C₆H₈N₁₀O₁₀ [P1̄], at 1.5 GPa
functional: HSE06+D3
volume: 9.4 Å³ per atom
lab value: C6H8N10O10 (P-1) at ambient pressure: volume 10.11 Å³/atom (173 K, diffraction)

CuAgPO₃ [Pc]
functional: DFT-PBEsol
mean distance from the P site to its 6 nearest neighbours: 2.092 Å

Y₃ScO₆ [R3̄]
functional: DFT-r2SCAN
remark: doubtful
hole mass (harmonic mean over directions): 1.555 m_e

AgZn₅ [Cmmm], +2.4% biaxial strain in the (001) plane
functional: DFT-r2SCAN
calculated band gap: 0.00 eV